formula; space group; case; theory; remark; result; expt.
zincblende aluminium antimonide; -; -; PBE; doubtful; "average ε∞ 12.07; zero-frequency electronic refractive index (directional average) 3.474"; electronic permittivity = 10.24, refractive index = 3.2 (298 K)
ordered SbBrCl0.5I1.5; -; two-dimensional structure; PBE+D3; -; calculated min. direct gap 2.462 eV; -
ordered LiTa0.5Nb0.5O3; R-3, rhombohedral; +2.4% uniaxial strain along [1-100]; HSE06@PBE; -; calculated min. direct gap 4.757 eV; -
Ni3Si; Pm-3m; +1% biaxial strain in the (001) plane; PBEsol; doubtful; density of states N(E) averaged over approximately EF ± 0.2 eV 0.454 states/eV per atom; -
rutile tungsten(IV) oxide; -; -2.4% biaxial strain in the (001) plane; PET-OMAD-S (machine-learned potential); -; V/N 10.7 Å3/atom; unstrained WO2 (P21/c): volume = 11.09 Å³/atom (diffraction)
B-Nb2O5; C2/c; -; r²SCAN; -; harmonic mean of the directional hole effective masses 3.811 m0; -
ordered Hf0.5Zr0.5Se0.75S1.25; -; two-dimensional structure, +3% biaxial strain in its plane; PBE; -; "harmonic mean of the directional hole effective masses 0.231 m0; elastic strain energy 17.51 meV atom⁻¹; mean in-plane stress (σxx + σyy)/2 (negative in compression) 2.314 N/m"; -
ordered ZnS0.75Te0.25; Cm, monoclinic; -; MACE-MPA-0 (machine-learned potential); without LO-TO splitting; highest phonon wavenumber at q = 0 (without LO–TO splitting) 284 cm⁻¹; -
In2AlP2As; Cm; -1% uniaxial strain along [010]; PBE; -; calculated min. direct gap 0.893 eV; -
LiVO2; R3m, rhombohedral; -; LDA; doubtful; formation energy per atom -2.64 eV atom⁻¹; -
ZnGeO2; P4mm, tetragonal; -; LDA; doubtful: the cell is unstable against strain in DFT; "elastic tensor component C11 67.76 GPa; elastic tensor component C12 103.4 GPa; elastic tensor component C13 14.72 GPa; elastic tensor component C33 23.61 GPa; elastic tensor component C44 -11.41 GPa"; -
SnSi6C7; R3m; -2% biaxial strain in the (0001) plane; r²SCAN; -; "length of lattice vector a 3.086 angstrom; c 54.53 angstrom; ρ_calc 4.114 g/cc; average nearest-neighbor distance 1.886 angstrom; shortest C nearest-neighbour distance 1.831 angstrom; first-shell C bond distance (max.) 2.029 angstrom"; -
B2O3 (diboron trioxide); R-3c, rhombohedral; -; r2SCAN+rVV10; -; V/N 9.6 Å3/atom; B2O3 (P3121): volume = 9.05 Å³/atom (diffraction)
3R-moly disulfide; -; +3.6% uniaxial strain along [11-20]; GFN1-xTB (tight binding); doubtful: it relaxed to a cell whose proportions differ from the given one's by over 8%; V/N 18.2 Å3/atom; unstrained MoS2 (R3m): volume = 17.68 Å³/atom (diffraction)
ordered Ta0.5Nb0.5Ru3; P4/mmm, tetragonal; +0.75% biaxial strain in the (100) plane; PBEsol; -; calculated bandgap energy 0.00 eV; -
GaAl2; I4/mmm, tetragonal; at 2.5 GPa; PBEsol; -; "length of lattice vector a 2.860 angstrom; ρ_calc 4.292 g/cc; average nearest-neighbor distance 2.803 angstrom; shortest Ga nearest-neighbour distance 2.816 angstrom; first-shell Ga bond distance (max.) 2.860 angstrom; relative volume variation -3.111 %"; -